Ru3HfC in Pm-3m was studied in DFT-r2SCAN, where its bulk modulus equals 285 GPa. PbAu2P2 in Cmcm was studied in r2SCAN+rVV10, where its bulk modulus equals 98 GPa. α-tin monosulfide was studied in DFT-r2SCAN, where its bulk modulus equals 26 GPa. In the lab, it shows a bulk modulus of 38.68 GPa (polycrystal, 97% dense, ultrasonic speeds). Within DFT-r2SCAN, Fe2Pd in Immm is found to have a bulk modulus of 171 GPa. Within r2SCAN+U, tungsten(VI) oxide in P63/m is found to have a bulk modulus of 49 GPa. When WO3 (P21/c) is measured, the bulk modulus is 27 GPa. Within r2SCAN+U, chromium(II) fluoride in Pnma is found to have a bulk modulus of 23 GPa. CaThV2O8 in I-4 was studied in r2SCAN+U, where its bulk modulus equals 134 GPa. Within DFT-r2SCAN, Ga2YLaO6 in R3 is found to have a bulk modulus of 169 GPa. RbTlCu2O2 in P-4m2 was studied in r2SCAN+U, where its bulk modulus equals 26 GPa. Within DFT-PBEsol, Re2Ta2Ti in I4/mmm is found to have a bulk modulus of 256 GPa. Sn2SbAs3 in Immm was studied in DFT (LDA), where its bulk modulus equals 78 GPa. Within DFT-r2SCAN, NbZrC2 in P-3m1 is found to have a bulk modulus of 269 GPa. Within DFT-r2SCAN, YRhB2O6 in R32 is found to have a bulk modulus of 181 GPa. Rh3Y4 in R-3m was studied in DFT-PBEsol, where its bulk modulus equals 94 GPa. Within r2SCAN+D4, SbAs in P63mc is found to have a bulk modulus of 30 GPa. Sn19Zn4Sr3Ba in R3m was studied in r2SCAN+rVV10, where its bulk modulus equals 43 GPa. Mn2HgSrBa3O9 in P321 was studied in r2SCAN+U, where its bulk modulus equals 105 GPa. Within DFT-PBEsol, Ta3InSe2 in P4/mmm is found to have a bulk modulus of 80 GPa. Within DFT-r2SCAN, Zr3Be4Se in P-6m2 is found to have a bulk modulus of 121 GPa. Within r2SCAN+U, KCoO2 in R-3m (no spin) is found to have a bulk modulus of 147 GPa. AlSiCN in R3m was studied in DFT-r2SCAN, where its bulk modulus equals 217 GPa. Within DFT-r2SCAN, Li2CuVS4 in Pma2 is found to have a bulk modulus of 18 GPa. Within r2SCAN+rVV10, W3MoTe8 in P63/mmc is found to have a bulk modulus of 40 GPa. Ga11Fe4Ge in P2/m was studied in DFT-r2SCAN, where its bulk modulus equals 112 GPa. TcIrMg2O6 in R3 was studied in DFT-r2SCAN, where its bulk modulus equals 193 GPa. Within DFT-PBEsol, Zn5Ru in P-62m is found to have a bulk modulus of 130 GPa. Within DFT-PBEsol, Zr3PtAl2N in Fd-3m is found to have a bulk modulus of 179 GPa. Within r2SCAN+U, OsFeO4 in I41md is found to have a bulk modulus of 230 GPa. Within r2SCAN+rVV10, MgNaSb in P4/nmm is found to have a bulk modulus of 30 GPa. Within r2SCAN+rVV10, Al2BaSb4 in C2/m is found to have a bulk modulus of 24 GPa. Within r2SCAN+rVV10, PbSn2PoTe2 in Pnma is found to have a bulk modulus of 25 GPa. Within DFT-r2SCAN, Be3Ni2Si in R3m is found to have a bulk modulus of 182 GPa.